DFT results

[PBEsol] K3Li5Bi2 (space group P-3m1): calculated electronic band gap = 0.00 eV
[HSE06] NaLiSbAsO6 (space group R3): calculated electronic band gap = 5.07 eV
[evGW0] PbO2 (space group I4/m): calculated electronic band gap = 1.61 eV; vs lab value: PbO2 (β, P42/mnm): optical gap = 1.7 eV
[HSE06] hexagonal WSi2 (space group P6_222): calculated electronic band gap = 0.42 eV; vs lab value: WSi2 (hexagonal, P6222): band gap = 0.4 eV (film, thermal gap from intrinsic region above 800 K, metastable phase, sheet resistivity vs temperature)
[r2SCAN] Ba4Sc3NpO12 (space group Im-3m): calculated electronic band gap = 0.00 eV
[HSEsol] KMg16Zn15Te31Br (space group Cm): calculated electronic band gap = 2.32 eV
[GW (G0W0 from r²SCAN)] thortveitite-type Cd2V2O7: calculated electronic band gap = 4.35 eV
[DD-r²SCANH with spin-orbit coupling] InVO4 (space group I41/amd): calculated electronic band gap = 5.03 eV
[HSE06] RbGdZnSe3 (space group Cmcm): calculated electronic band gap = 3.03 eV
[HSE06] Rb2W2O7 (space group P-1): calculated electronic band gap = 5.43 eV
[r2SCAN] BaNb2O4 (space group P6_3/mmc): calculated electronic band gap = 0.78 eV
[r2SCAN] In2(CN2)3 (space group P-31m): calculated electronic band gap = 2.65 eV
[r2SCAN] MnAu3Sn4 (space group Cmce): calculated electronic band gap = 0.00 eV
[HSE06] Li3AuO (space group Pm-3m): calculated electronic band gap = 1.03 eV
[evGW0] Mg3ZnO4 (space group Pm-3m): calculated electronic band gap = 5.47 eV
[r²SCAN+rVV10] Ag39Te4 (space group P-42m): calculated electronic band gap = 0.00 eV
[DD-r²SCANH with spin-orbit coupling] ZrSF2 (space group Pmma): calculated electronic band gap = 2.88 eV
[r²SCANh] orthorhombic BeSiN2 (space group Pna2_1): calculated electronic band gap = 6.55 eV
[optB86b-vdW] GeSe (space group Cc): calculated electronic band gap = 0.60 eV; vs lab value: GeSe (Pnma): band gap = 1.08 eV (indirect)
[HSE06] LaZn3AlTi3O12 (space group R-3): calculated electronic band gap = 3.77 eV
[r2SCAN] V3O7 (space group C2): calculated electronic band gap = 0.00 eV
[r2SCAN] NiPd2GeSi2 (space group Pnma), spin-restricted: calculated electronic band gap = 0.00 eV
[HSE06] WMoSe2S2 (space group P-6m2): calculated electronic band gap = 0.88 eV; vs lab value: WMoSe2S2 (alloy, P63/mmc): optical gap = 1.74 eV (nanostructure, UV-Vis absorbance)
[HSE06] Mg2Cd2OF6 (space group Fd-3m): calculated electronic band gap = 4.44 eV
[HSE06] SrCa2CdO4 (space group I4/mmm): calculated electronic band gap = 3.38 eV
[HSE06] double perovskite La2MgTiO6: calculated electronic band gap = 4.94 eV
[r²SCAN+D4] CuTe2 (space group P-3m1): calculated electronic band gap = 0.00 eV; vs lab value: CuTe2 (Pa-3): band gap = 0 eV (a metal, no gap)
[r2SCAN] InGa2AlO6 (space group Pbcn): calculated electronic band gap = 2.88 eV
[HSE06] Rb3NbTeS3 (space group Pmc21): calculated electronic band gap = 1.87 eV
[r2SCAN] YNp2 (space group Cmmm): calculated electronic band gap = 0.00 eV
[HSE06] La2Gd4O9 (space group C2/m): calculated electronic band gap = 5.19 eV
[r²SCANh] Bi2O3 (space group P2_12_12): calculated electronic band gap = 3.33 eV; vs lab value: Bi2O3 (phase not stated): band gap = 2.8 eV (n-type electrode)